Simulation summary

Task: estimate the r²SCAN's bands fitted to HSE06's (with spin-orbit coupling) result for ScNbPd₂Sn₂ (R3m, rhombohedral).
Answer: HSE06 band gap of the underlying bands, including spin–orbit coupling 0.63 eV

Task: estimate the full matrix elements in PBEsol, on HSE06's bands result for CsRb₂BP₂ (C2/c, monoclinic).
Answer: μe from full e–ph matrix elements 35 cm2/V·s

Task: estimate the DD-r²SCANH with spin-orbit coupling result for Tl₃ScSe₃ (P2₁/m, monoclinic).
Answer: computed VBM–CBM gap 0.98 eV

Task: estimate the G₀W₀@r²SCAN, with spin-orbit coupling where it matters, averaged at 300 K, over all directions result for Zr3SiO8 (I-42m).
Answer: ⟨mh*⟩ (G₀W₀) 2.98 m_0

Q: What does r²SCAN+rVV10 give for ZrSnTe (P4/nmm, tetragonal)?
A: The net magnetization is 0.00 Bohr magnetons per atom.

Q: What does hybrid DFT (HSE06) give for orthorhombic bismuth metasilicate (Cmc2₁, orthorhombic)?
A: The computed minimum direct band gap is 4.06 eV, the computed band gap with SOC is 3.73 eV, the density ρ is 7.74 g cm⁻³ and the energy relative to competing phases is 22 meV/atom.

Task: estimate the DFT (r2SCAN) result for Sr₇SnSb₂O₂ (I4/mmm, tetragonal) (spin polarization neglected).
Answer: enthalpy of formation -1.77 eV per atom

Q: What does DFT (r2SCAN) give for Ti₂SnO₆ (P3̄1m, trigonal)?
A: The bulk modulus is 222 GPa.

Task: estimate the r²SCAN's bands fitted to HSE06's (with spin-orbit coupling) result for AgGa2AsSe2 (I-4m2).
Answer: HSE06 band gap of the underlying bands, including spin–orbit coupling 0.84 eV

Q: What does DD-r²SCANH with spin-orbit coupling give for chalcopyrite silver aluminium telluride?
A: The DD-r²SCANH Eg(min. direct) − Eg(fundamental) is 0.00 eV.

Task: estimate the hybrid DFT (HSE06) result for calcium scandate (Cmce, orthorhombic).
Answer: average volume per atom 14.4 Å³ per atom
As measured, CaSc2O4 (Pnma) has a volume of 11.80 Å³/atom (diffraction).

Q: What does r²SCAN+U give for SmVO3 (Pnma)?
A: The bulk modulus is 198 GPa.